Simulation summary

Formula & Space group & System & measured & Functional & Remark & Result \\
\hline
hexagonal-diamond Ge & - & P = 3 GPa & - & r²SCAN & - & calculated lowest direct bandgap 0.166 eV \\
tetragonal PbTiO$_3$ & - & P = 8 GPa & PbTiO3 (P4mm) at ambient pressure: volume = 12.62 Å³/atom (298 K, diffraction) & PBEsol & - & mean atomic volume 11.7 Å3/atom \\
TaNi2 & I4/mmm & - & - & PBEsol & - & electronic density of states near the Fermi level (within about 0.2 eV) 0.443 states/eV per atom; average v$_F$ 4.163 10⁵ m/s; Hill-averaged shear modulus G$_H$ 81.30 GPa; aggregate Young's modulus Y (VRH) 218.8 GPa; elastic stiffness coefficient c$_{11}$ 292.9 GPa; elastic stiffness coefficient c$_{12}$ 243.8 GPa \\
Ga$_3$BP$_4$ & P-43m, no. 215 & - & - & LDA & doubtful: it includes the strain energy of another functional's geometry & heat of formation -0.29 eV/atom \\
K & Im-3m & - & volume = 71.77 Å³/atom (66 K, diffraction) & PET-OMAD-S (machine-learned potential) & - & mean atomic volume 70.5 Å3/atom \\
Zr3NbN4 & Pm-3m & on the lattice of Ti3NbN4 & - & r²SCAN & - & calculated electronic band gap 0.00 eV \\
ZrNCl & R-3m & at 1.5 GPa & ZrNCl (R-3m) at ambient pressure: a = 3.605, c = 27.672 Å (single crystal, single-crystal X-ray diffraction) & PBE+D3(BJ) & - & a-axis length 3.588 Å; lattice constant c 26.90 Å; calculated density 4.673 g/cm^3; mean distance to the closest neighbouring atom 2.326 Å; shortest Cl–X distance (X in the first shell) 2.738 Å; distance from Cl to its farthest first-shell neighbor 3.053 Å \\
cristobalite-like BPO$_4$ & - & - & - & HSE06@PBE & - & calculated lowest direct bandgap 9.576 eV \\